{"formula": "CdMg₃O₆Sn₂", "sg": "P4mm", "xc": "HSE06", "calculated band gap [eV]": 0.9}
{"formula": "T-NbO₄Y", "xc": "mBJ", "calculated band gap [eV]": 4.6, "expt.": "NbO4Y (C2/c): optical gap 4.1 eV (absorbance spectrum)"}
{"formula": "Fe₂O₉RuSr₃", "sg": "P-3m1", "xc": "HSE06", "calculated band gap [eV]": 0.0}
{"formula": "OSe₂Tl₆", "sg": "P-3m1", "xc": "HSE06", "calculated band gap [eV]": 0.8}
{"formula": "Fe₃Ni₂Pt", "sg": "Pmma", "xc": "rev-vdW-DF2+SOC", "calculated band gap [eV]": 0.0}
{"formula": "Al₂As₃Ga₂P", "sg": "P3m1", "xc": "LC-ωPBE", "calculated band gap [eV]": 6.2}
{"formula": "B₄HfZr", "sg": "P6/mmm", "xc": "BLYP", "calculated band gap [eV]": 0.0}
{"formula": "Cu2TiTe3", "sg": "P21/m", "xc": "HSE06+D3(BJ)", "calculated band gap [eV]": 0.2}
{"formula": "AsIn₃Sb₂", "sg": "P-3m1", "case": "P3m1 order with 33% unlike pairs", "xc": "r2SCAN", "remark": "doubtful: a label or description may not fit the structure that was computed", "calculated band gap [eV]": 0.0}
{"formula": "Se₆Sn₂Zr", "sg": "P-31c", "xc": "HSE06+D3(BJ)", "calculated band gap [eV]": 0.8}
{"formula": "Mg₂N₄SnZr", "sg": "P2/m", "xc": "PBE0", "calculated band gap [eV]": 3.4}
{"formula": "C₃Sn₂", "sg": "Imma", "xc": "rVV10", "calculated band gap [eV]": 0.0}
{"formula": "Co2AgCu", "sg": "Cm", "xc": "HSE06", "calculated band gap [eV]": 0.0}
{"formula": "Cs2PtBi2", "sg": "Cmcm", "xc": "LDA", "calculated band gap [eV]": 0.4}
{"formula": "Au₂Mo₃", "sg": "I4/mmm", "xc": "HSE06", "calculated band gap [eV]": 0.0}
{"formula": "CaGe₄LaRh₄", "sg": "P4/mmm", "xc": "WC", "calculated band gap [eV]": 0.0}
{"formula": "WRh", "sg": "Amm2", "case": "on the lattice of CrRh", "xc": "HSE06", "calculated band gap [eV]": 0.0, "expt.": "unstrained WRh (phase not stated): band gap 0 eV (a metal, no gap)"}
{"formula": "O₃SrTi", "sg": "P4mm", "xc": "GW (G0W0@PBEsol)", "calculated band gap [eV]": 3.5, "expt.": "O3SrTi (Pm-3m): band gap 3.2 eV (powder, photoelectrochemical photocurrent spectrum)"}
{"formula": "CO₂", "sg": "R-3c", "xc": "evGW0@r2SCAN", "calculated band gap [eV]": 10.9}
{"formula": "CuO₂Pt", "sg": "P2/m", "case": "on the lattice of PtAgO2", "xc": "HSE06", "calculated band gap [eV]": 1.1}
{"formula": "Ti2Ir2Zn", "sg": "P4/mbm", "case": "on the lattice of Hf2Ir2Zn", "xc": "TM", "calculated band gap [eV]": 0.0}
{"formula": "C₂₆H₂₆Br₂N₂S₃", "sg": "P-1", "xc": "HSE06+D3(BJ)", "calculated band gap [eV]": 1.5}
{"formula": "Sb₂Sc₂Se₃Te₃", "sg": "R3m", "xc": "HSE06+D3", "calculated band gap [eV]": 0.9}
{"formula": "BiSSn", "sg": "C2/m", "case": "at 6 GPa", "xc": "LDA", "calculated band gap [eV]": 0.0}
{"formula": "Cl₂CrF₄La", "sg": "I4/mmm", "case": "-1% biaxial strain in the (001) plane", "xc": "HSE12s", "calculated band gap [eV]": 4.8}
{"formula": "CrIn₂S₂Se₂", "sg": "Imma", "case": "spins alternating (110) planes", "xc": "HSE06", "calculated band gap [eV]": 0.0}
{"formula": "O₂Sr", "sg": "I4/mmm", "case": "at 12 GPa", "xc": "DD-RSH-CAM", "calculated band gap [eV]": 6.5}
{"formula": "MnGaSn", "sg": "I4/mmm", "case": "spins alternating (001) planes", "xc": "r2SCAN", "calculated band gap [eV]": 0.0}
{"formula": "CdPb₃Se₄", "sg": "Amm2", "case": "on the lattice of Pb3CdS4", "xc": "B1WC", "calculated band gap [eV]": 0.5}
{"formula": "cuprite Cu₂O", "case": "+2.25% shear strain between [110] and [001]", "xc": "HSE06", "calculated band gap [eV]": 1.9, "expt.": "unstrained Cu2O (Pn-3m): band gap 2.1 eV (direct)"}
{"formula": "Cr₄Se₈Ti", "sg": "P-3m1", "xc": "PBEsol", "calculated band gap [eV]": 0.0}
{"formula": "Ca2SnO4", "sg": "I4/mmm", "xc": "r2SCAN", "calculated band gap [eV]": 3.7, "expt.": "Ca2SnO4 (Pbam): band gap 5.05 eV"}